Calculated properties

* Y2Sc3GaN6 (P3m1): SevenNet-l3i5 (machine-learned potential) volume per atom 12.3 A^3/atom
* GaAl5N3As3 (P3m1): r²SCAN E_f -0.60 eV/atom
* rocksalt magnesium selenide: r2SCAN+D3(BJ)-ATM (remark: without LO-TO splitting) highest Γ-point phonon frequency 192 cm-1
* AlIn3N4 (Pm-3m): PET-OMAD-S (machine-learned potential) longitudinal acoustic velocity (polycrystalline average) 6.707 km s⁻¹, S-wave velocity of the polycrystalline material 3.870 km s⁻¹, elastic-constant Debye temperature T_D 563.6 K
* hexagonal InMnO3 (P6_3cm): PBE+U E_f -1.99 eV/atom
* VIr2TaO8 (Cmm2): SevenNet-0 (machine-learned potential) bulk modulus K 218 GPa
* YAlN2 (R-3m): SCAN calculated direct band gap 2.514 eV
* CoPd (P-6m2): PW91 volume per atom 13.4 A^3/atom
* HfZr2Ti2O10 (R-3m): MACE-MPA-0 (machine-learned potential) E_f -3.27 eV/atom
* BiMnO3 (bismuth manganite) (Pm-3m): GGA-PBEsol (remark: doubtful) near-Fermi-level density of states (DOS, window half-width ≈ 0.2 eV) 0.290 states/eV per atom
* Mg2EuCu9 (P63/mmc): r2SCAN+D3(BJ) net magnetization 0.60 μB/atom
* CsRbH2 (P4/mmm): r²SCAN ρ 3.041 g/cc, average nearest-neighbour interatomic distance 3.108 angstrom, unit cell dimension a 4.395 angstrom, unit-cell parameter c 6.231 angstrom, mean distance d_avg of the 6 nearest atoms from the Cs site 3.110 angstrom
* ZrO2 (Pca21), -2.4% uniaxial strain along [100]: DFT-LDA volume per atom 10.9 A^3/atom [lab value: unstrained ZrO2 (Pca21): volume = 11.28 Å³/atom (diffraction)]
* Pt2SeTe3 (Pm): r2SCAN+rVV10 (remark: doubtful: it includes the strain energy of another functional's geometry) E_f -0.42 eV/atom
* WZr3Si2Ge2 (Pm): r²SCAN E_f -0.55 eV/atom
* Sc2InN3 (P-3m1), [0001]–[1-100] shear strain: +1.2%: GGA-PBEsol (remark: doubtful) electron band mass 0.34 m₀
* B2NP (P-6m2): GFN1-xTB (tight binding) (remark: doubtful: it relaxed to a cell whose proportions differ from the given one's by over 8%) electron band mass 0.20 m₀
* TlBiOSe (C2/m): r²SCAN calculated VBM–CBM gap 0.64 eV
* TaSSe (P6_3mc): r²SCAN (remark: doubtful) near-Fermi-level density of states (DOS, window half-width ≈ 0.4 eV) 0.607 states/eV per atom
* CoZnTe2 (P-4m2), ε_biax = +1.5% in the (001) plane: CHGNet 0.3.0+D3(BJ) (machine-learned potential) maximum zone-centre phonon frequency ω_max of the modelled cell 209.3 cm-1, ΔE vs. the undeformed cell 1.201 meV/atom, average in-plane stress (tensile positive) 0.384 GPa
* In2PAs (P-4m2), +3% uniaxial deformation along [100]: GFN1-xTB (tight binding) ΔE vs. the undeformed cell 4.142 meV/atom, uniaxial tensile stress (negative in compression) 1.640 GPa
* LuIn2GaO6 (R3): MACE-MPA-0 (machine-learned potential) Voigt–Reuss–Hill shear modulus 63.86 GPa, Young's modulus E in the Hill approximation 168.4 GPa, c11 269.7 GPa, c12 138.1 GPa, c13 98.01 GPa, c33 206.9 GPa
* CdZnSe2 (P3m1): Stillinger-Weber (force field) c44 24.49 GPa, isotropic Poisson ratio (VRH) 0.286, longitudinal acoustic velocity (polycrystalline average) 4.250 km s⁻¹, S-wave velocity of the polycrystalline material 2.327 km s⁻¹, elastic-constant Debye temperature T_D 263.9 K
* InBNSb (R3m): SevenNet-l3i5 (machine-learned potential) volume per atom 18.4 A^3/atom
* NaGe2 (P-3m1): PET-OMat-S (machine-learned potential) Voigt–Reuss–Hill shear modulus 12.12 GPa, Young's modulus E in the Hill approximation 31.91 GPa, c11 76.36 GPa, c12 32.94 GPa, c13 14.08 GPa, c33 27.66 GPa
* Ni2Pd4Ge2Si (Pm): PET-OMat-S (machine-learned potential) bulk modulus K 146 GPa
* YSc2N3 (C2/m), (001) biaxial strain, ε_∥ = +1.5%, ε_⊥ = 0: MACE-MPA-0+D3(BJ) (machine-learned potential) (remark: without LO-TO splitting) highest Γ-point phonon frequency 610 cm-1
* SnSi3Ge4 (P3m1): GFN1-xTB (tight binding) volume per atom 24.3 A^3/atom
* ZrVSi4 (P2): MACE-MPA-0 (machine-learned potential) E_f -0.43 eV/atom
* Ag5CuSn2 (Pm): SevenNet-0 (machine-learned potential) volume per atom 18.7 A^3/atom
* 2H-tungsten ditelluride: optB86b-vdW Voigt–Reuss–Hill shear modulus 33.30 GPa, Young's modulus E in the Hill approximation 78.48 GPa, c11 135.6 GPa, c12 26.52 GPa, c13 11.82 GPa [lab value: WTe2 (Pmn21): Young's modulus = 149.1 GPa (monolayer)]
* InGaAlP3 (P3m1), +1.5% shear strain between [0001] and [11-20]: GGA-PBE (remark: doubtful) ε_∞ (isotropic average) 10.08, directionally averaged long-wavelength refractive index 3.175